DFT results

Q: What does WC give for triclinic Cs<sub>2</sub>ZrBr<sub>3</sub>Cl<sub>3</sub> (space group P1) (remark: doubtful: it includes the strain energy of another functional's geometry)?
A: The energy of mixing from Cs2ZrCl6 and Cs2ZrBr6 in the P-3m1 structure is 3.253 meV/atom.

Q: What does DFT (PBEsol) give for monoclinic KRbLaAsSe<sub>4</sub> (space group P2/m)?
A: The transverse speed of sound in a polycrystal is 2.095 km/s and the elastic Debye temperature is 224.2 K.

Q: What does DFT (r2SCAN) give for tetragonal BaPtIrGe<sub>2</sub> (space group I-4m2)?
A: The volume is 22.0 Å³/atom.

In experiments on unstrained TaS2 (Fmm2), the volume is 35.06 Å³/atom (diffraction).
Q: What does HSE06+D3(BJ) give for rhombohedral TaS<sub>2</sub> (space group R-3m) (-0.8% isotropic strain within the (0001) plane)?
A: The volume is 18.2 Å³/atom.